First-principles data

1. cubic CaO$_{3}$Zr: HSE06 unit cell dimension a 4.103 Å; vs experiment: a = 4.02 Å (diffraction)
2. Ga$_{4}$Se$_{7}$Sn (Pc): GGA-PBEsol unit cell dimension a 7.572 Å, b 6.669 Å, c-axis lattice parameter 13.039 Å, β 107.02 deg; vs experiment: a = 7.577, b = 6.666, c = 13.023 Å (293 K, X-ray diffraction, on the paper's own axes)
3. inverse spinel Fe$_{2}$NiO$_{4}$ (Imma): rev-vdW-DF2 unit cell dimension a 5.842 Å, b 5.896 Å, c-axis lattice parameter 8.233 Å
4. calcium ferrite-type In$_{2}$O$_{4}$Sr: revTPSS unit cell dimension a 9.854 Å, b 3.292 Å, c-axis lattice parameter 11.551 Å; vs experiment: a = 9.809, b = 3.265, c = 11.449 Å (diffraction, on the paper's own axes)
5. cubic CoSe2 (Pa-3): RPBE unit cell dimension a 5.914 Å; vs experiment: a = 5.86 Å (cP12)
6. CuAl2-type FeGe$_{2}$: vdW-DF3-opt2 unit cell dimension a 5.865 Å, c-axis lattice parameter 4.916 Å; vs experiment: a = 5.899, c = 4.941 Å (diffraction)
7. Mo (Im-3m): BLYP unit cell dimension a 3.202 Å; vs experiment: a = 3.15 Å
8. NiS$_{5}$Ta$_{2}$ (Cmcm): vdW-DF-cx unit cell dimension a 3.367 Å, b 12.205 Å, c-axis lattice parameter 14.995 Å; vs experiment: a = 3.415, b = 12.146, c = 15.097 Å (orthorhombic, earlier experimental structure determination, on the paper's own axes)
9. senarmontite (O$_{3}$Sb$_{2}$): PBE0 unit cell dimension a 11.473 Å; vs experiment: a = 11.116 Å (diffraction)
10. alpha-BeH$_{2}$: r²SCAN unit cell dimension a 4.107 Å, b 8.961 Å, c-axis lattice parameter 7.641 Å; vs experiment: a = 4.16, b = 9.082, c = 7.707 Å (diffraction, on the paper's own axes)
11. BiCsGeS$_{4}$ (P2$_{1}$/c): revPBE+D3 unit cell dimension a 6.481 Å, b 6.765 Å, c-axis lattice parameter 19.006 Å, β 110.16 deg
12. CdCs$_{2}$Ge$_{3}$Se$_{8}$ (P2$_{1}$2$_{1}$2$_{1}$): PBE+D3 unit cell dimension a 7.720 Å, b 12.522 Å, c-axis lattice parameter 17.833 Å; vs experiment: a = 7.705, b = 12.682, c = 17.821 Å (293 K, diffraction, on the paper's own axes)